{"formula": "cubic strontium aluminum niobate", "sg": "Fm3̄m", "xc": "PBEsol", "energy of formation [eV/atom]": -3.10}
{"formula": "Bi2MnTe4", "sg": "R-3m", "xc": "B3LYP", "remark": "it relaxed far from the starting structure", "volume [Å³/atom]": 44.4, "experiment": "volume = 31.69 Å³/atom (diffraction)"}
{"formula": "hexagonal Co₃V", "sg": "P6₃/mmc", "xc": "PET-OMat (a learned potential that was trained on PBE), at its own relaxed structure and not DFT's", "energy of formation [eV/atom]": -0.18}
{"formula": "MnB4", "sg": "P21/c", "xc": "BLYP", "elastic constant C33 [GPa]": 478, "elastic constant C44 [GPa]": 211, "elastic constant C66 [GPa]": 199}
{"formula": "Pb3Bi(PO4)3", "sg": "Cc", "xc": "r²SCAN+rVV10, corrected for spin-orbit coupling", "energy of formation [eV/atom]": -2.03}
{"formula": "monoclinic dibismuth trimolybdenum dodecaoxide", "sg": "P2₁/c", "xc": "r²SCAN+rVV10", "cohesive energy [eV per atom]": 5.32}
{"formula": "monoclinic rubidium carbonate", "sg": "P2₁/c", "xc": "PBE+D3", "lattice constant a [Å]": 5.908, "lattice constant b [Å]": 10.152, "lattice constant c [Å]": 7.337, "cell angle β [degrees]": 97.98}
{"formula": "orthorhombic europium(III) fluoride", "xc": "LDA", "volume [Å³/atom]": 12.0, "experiment": "volume = 12.74 Å³/atom (diffraction)"}
{"formula": "rutile MgF2", "sg": "P42/mnm", "xc": "LDA", "remark": "the highest of several in any direction", "LO phonon at Γ [cm⁻¹]": 633}
{"formula": "ferruccite (NaBF4)", "sg": "Cmcm", "xc": "HSEsol", "volume [Å³/atom]": 11.8, "experiment": "volume = 12.11 Å³/atom (diffraction)"}
{"formula": "inverse Heusler GaCoFe₂", "xc": "PBEsol", "lattice constant a [Å]": 5.639}
{"formula": "beryllonite (sodium beryllium phosphate)", "xc": "PBE0", "electronic permittivity": 2.38}
{"formula": "Ba5In4Te4S7", "sg": "Imm2", "case": "on the r2SCAN+rVV10 structure", "xc": "r²SCAN0", "calculated least direct gap [eV]": 2.97, "experiment": "band gap = 2.13 eV (optical absorption edge)"}
{"formula": "anatase titanium dioxide", "sg": "I4₁/amd", "xc": "r²SCAN+D3", "energy of formation [eV/atom]": -3.33, "experiment": "formation enthalpy = -940 kJ/mol (anatase, 298 K)"}
{"formula": "bixbyite-type thallic oxide", "xc": "SCAN", "lattice constant a [Å]": 10.601, "experiment": "a = 10.591 Å (cubic)"}
{"formula": "GaMo4S8", "sg": "F-43m", "xc": "B3LYP", "calculated least direct gap [eV]": 1.35}
{"formula": "calcite-type vanadium borate", "sg": "R3̄c", "xc": "PBE", "volume [Å³/atom]": 9.1, "experiment": "volume = 8.64 Å³/atom (diffraction)"}
{"formula": "Be2SiO4", "sg": "R-3", "xc": "revPBE", "elastic constant C33 [GPa]": 356, "elastic constant C44 [GPa]": 84.2, "elastic constant C66 [GPa]": 88.1, "experiment": "C33 = 391 GPa (phenacite, single crystal, 298 K), C44 = 91.4 GPa"}
{"formula": "LiNiPO4", "sg": "Pnma", "xc": "B3LYP", "calculated least direct gap [eV]": 5.33, "experiment": "optical gap = 5.1 eV (powder, main absorption edge in diffuse reflectance)"}
{"formula": "YIG (YIG)", "xc": "B3LYP", "calculated band gap [eV]": 3.30, "experiment": "band gap = 3.0 eV"}
{"formula": "X2-Y2SiO5", "sg": "C2/c", "xc": "r²SCAN0", "calculated least direct gap [eV]": 7.59, "experiment": "optical gap = 6.69 eV (8 K)"}
{"formula": "Li2In2GeS6", "sg": "Cc", "xc": "HSE06", "energy of formation [eV/atom]": -0.88}
{"formula": "theta-Al₁₃Fe₄", "xc": "LAK", "lattice constant a [Å]": 15.590, "lattice constant b [Å]": 8.071, "lattice constant c [Å]": 12.442, "cell angle β [degrees]": 107.88, "experiment": "a = 15.495, b = 8.084, c = 12.491 Å (monoclinic, powder XRD, on the paper's own axes)"}
{"formula": "K3Ta2AsSe11", "sg": "Cc", "xc": "r²SCAN", "volume [Å³/atom]": 28.9, "experiment": "volume = 27.78 Å³/atom (diffraction)"}
{"formula": "rhombohedral arsenic triiodide", "sg": "R3̄", "xc": "r²SCAN", "calculated band gap [eV]": 2.44, "experiment": "band gap = 2.31 eV (90 K, indirect, optical absorption)"}
{"formula": "wakefieldite-(Nd) (neodymium vanadate)", "xc": "revPBE+D3", "volume [Å³/atom]": 14.6, "experiment": "volume = 14.39 Å³/atom (diffraction)"}
{"formula": "orthorhombic KV₂O₁₃I₃", "sg": "Ima2", "xc": "HSE06+D3", "energy of formation [eV/atom]": -1.14}
{"formula": "monoclinic calcium tetraborate", "sg": "P2₁/c", "xc": "BLYP", "calculated band gap [eV]": 5.53}
{"formula": "titanite-type CaSi₂O₅", "xc": "AM05", "bulk modulus [GPa]": 166, "experiment": "bulk modulus = 178.2 GPa (titanite structure, A2/a, isothermal, high-pressure phase, K' fixed at 4, high-pressure X-ray diffraction)"}
{"formula": "monoclinic K₄GeP₄S₁₂", "sg": "C2/c", "xc": "revTPSS", "volume [Å³/atom]": 27.9, "experiment": "volume = 25.91 Å³/atom (293 K, diffraction)"}
{"formula": "cubic pyrochlore Re₂Cd₂O₇", "xc": "optB88-vdW", "energy of formation [eV/atom]": -1.57}
{"formula": "TlAgSe2", "sg": "P-31m", "xc": "r²SCAN0", "remark": "it relaxed far from the starting structure", "lattice constant a [Å]": 12.017, "lattice constant c [Å]": 6.367, "experiment": "a = 9.7, c = 8.25 Å (diffraction)"}